Computed values

According to DFT (PBEsol), 2H delafossite copper indium oxide has a crystallographic density D_x of 6.380 g/cc, a mean NN distance of 1.915 Å, a lattice parameter a of 3.310 Å, a lattice constant c of 11.54 Å and a mean distance d_avg of the 6 nearest atoms from the In site of 2.185 Å.
At the r2SCAN meta-GGA level, cubic Pt₇Sb (Fm-3m) shows an average volume per atom of 15.9 Å³/atom.
According to GW (G₀W₀@PBE), antifluorite disodium selenide (Fm-3m) (+1% biaxial strain parallel to (111)) has a calculated minimum vertical band gap of 3.477 eV.
At the DFT (PBEsol) level, B2 MgAg (Pm-3m) (+4.5% biaxial strain parallel to (001)) shows a density of states N(E) averaged over approximately E_F ± 0.2 eV of 0.292 states/eV per atom, an average Fermi velocity of 12.35 10⁵ m/s, a direction-averaged ω_p of 8.429 eV, an ω_p (basal plane) of 8.445 eV, an unscreened plasma frequency along c of 8.397 eV and a direction-averaged ρλ of 9.155 10⁻¹⁶ Ω m².
According to r2SCAN meta-GGA, cubic NaPF₆ (sodium hexafluorophosphate) (Fm-3m) (+1.5% biaxial strain parallel to (001)) (remark: doubtful) has an out-of-plane strain normal to (001) of -0.247 %.
At the PET-OMat-S (machine-learned potential) level, half-Heusler LuPtSb shows an average volume per atom of 23.2 Å³/atom.
At the r2SCAN meta-GGA level, rock-salt sodium bromide (-1.5% biaxial strain parallel to (110)) shows a crystallographic density D_x of 3.346 g/cc, a mean NN distance of 2.921 Å, a minimum first-shell distance around Br of 2.921 Å and a maximum distance from Br to its first-shell neighbors of 2.957 Å. Measurements on unstrained NaBr (cubic, Fm-3m) find a density of 3.21 g/cm³ (293 K).
At the DFT (PBEsol) level, alpha-elemental boron (-2% biaxial strain parallel to (0001)) shows an average volume per atom of 6.9 Å³/atom. In the lab, unstrained B (R-3m) shows a volume of 7.32 Å³/atom (diffraction).
At the DFT-LDA level, monoclinic BaMg₂Sb₂ (C2/m) shows an average volume per atom of 30.6 Å³/atom. Measurements on BaMg2Sb2 (P-3m1) find a volume of 31.92 Å³/atom (diffraction).
At the B3LYP level, hexagonal Li₃As (trilithium arsenide) (P6₃/mmc) (under uniaxial strain of +1% in the [0001] direction) shows a calculated VBM–CBM gap of 1.87 eV.
At the vdW-DF-cx level, MoSi2-type Ti2Pd (I4/mmm) shows a density of states N(E) averaged over approximately E_F ± 0.2 eV of 0.616 states/eV per atom and an average Fermi velocity of 4.237 10⁵ m/s.
According to DFT (PBEsol), 2H-SiC (P63mc) (remark: without LO-TO splitting) has a maximum zone-center phonon frequency (no LO-TO splitting) of 829 cm-1. Measurements on SiC (3-layer polytype, F-43m) find a highest zone-centre phonon of 795 cm⁻¹ (Raman).